DFT results

Formula, Space group, Case, Theory, Calculated electronic band gap [eV], lab value
tetragonal CsRuF3, "P4/mmm, no. 123", -, HSE06, 2.80, -
tetragonal TlF, "P4/nmm, no. 129", -, HSE06, 3.61, -
U2Os2C, Pmmm, -, r2SCAN, 0.00, -
tetragonal AgF2, "I4/mcm, no. 140", -, HSE06, 1.00, "AgF2 (alpha-AgF2, Pbca): band gap 2.2 eV (ceramic, spectroscopic ellipsometry)"
cubic BeB3, "P-43m, no. 215", no spin, PBE, 0.00, -
orthorhombic YCuS2, "Pnma, no. 62", -, HSE06, 2.67, -
trigonal K3YV2O8, "P-3m1, no. 164", -, an optimally tuned hybrid with spin-orbit coupling, 5.99, -
TeSe2, P-3m1, -, HSE06 with spin-orbit coupling, 0.14, -